Formula; Symmetry; System; measured; Functional; Remark; Result
tetragonal C4H8I4Sn; P-42_1c, tetragonal; +0.5% biaxial strain parallel to (110); unstrained C4H8I4Sn (P-421c): a = 9.402, c = 7.405 Å (298 K, diffraction); HSE06+D3; -; "cell parameter a 9.522 Å; cell parameter along the c axis 7.429 Å; volumetric mass density 3.365 g/cm^3; mean nearest-neighbour distance 1.396 Å; minimum first-shell distance around H 1.087 Å; maximum first-shell bond length around hydrogen 1.088 Å"
trigonal Hg3Be5S7Se; P3m1, trigonal; +1.6% biaxial strain parallel to (10-10); -; GGA-PBEsol; -; atomic volume 18.6 Å³/atom
B2 CoFe; -; +0.8% [001] uniaxial strain; unstrained CoFe (Pm-3m): ordered moment 2.9 μB (for Fe); WC; -; "N(E) within ~0.2 eV of E_F 0.818 states/eV per atom; average electron speed at the Fermi level 3.671 10⁵ m/s; electron spin polarization in an energy window around E_F -61.57 %; largest local spin magnetic moment μ_spin 2.737 μB"
SrCdGeSe4; Ama2; -; -; PET-OMat-S (machine-learned potential); -; bulk modulus K 28 GPa
Zn2SbV3O8; R-3m; -; -; PBEsol+DMFT; not the ground state; "maximum long-time d-shell magnetic moment in the paramagnetic phase 2.176 μB; maximum instantaneous local moment of a d shell 2.445 μB"
tetragonal FePt2; I4_1/amd, tetragonal; -; -; MACE-MPA-0 (machine-learned potential); not the ground state; heat of formation -0.22 eV atom⁻¹
tetragonal CoPtPdCu; P4mm, tetragonal; magnetic configuration: parallel; -; GGA-PBEsol; -; "N(E) within ~0.4 eV of E_F 0.881 states/eV per atom; electron spin polarization in an energy window around E_F -48.03 %; largest local spin magnetic moment μ_spin 1.939 μB"
alpha-B; -; -0.8% [11-20] uniaxial strain; unstrained B (R-3m): volume 7.32 Å³/atom (diffraction); MACE-MPA-0 (machine-learned potential); -; atomic volume 7.1 Å³/atom
hexagonal Sr2CoCuP2; P-6m2, hexagonal; -; -; PET-OMat-S (machine-learned potential); -; atomic volume 20.5 Å³/atom
orthorhombic VClBr3; Pmn2_1, orthorhombic; at 1.5 GPa; -; HSE06+D3(BJ); -; magnetic moment per atom 0.20 Bohr magnetons per atom
CaRh3Ge2; P6/mmm; -3% uniaxial strain along [0001], other dimensions held; -; OFR2; -; "E(ε) − E(0) 18.07 meV atom⁻¹; uniaxial stress σ (positive in tension) -10.72 GPa"
tetragonal Mg4In3Sn; P4/mmm, tetragonal; -; -; TPSS; -; atomic volume 23.2 Å³/atom
tetragonal ScMnGe; P4/nmm, tetragonal; -; -; GGA-PBEsol; -; atomic volume 16.1 Å³/atom
monoclinic SrN6; P2_1/m, monoclinic; keeping the BaN6 lattice; -; SOGGA11-X; -; calculated minimum direct band gap 6.976 eV
orthorhombic CsNa5As2; Immm, orthorhombic; -; -; r²SCAN; -; heat of formation -0.51 eV atom⁻¹
trigonal RuPt6Ag3; P3m1, trigonal; -; -; GGA-PBEsol; -; calculated VBM–CBM gap 0.00 eV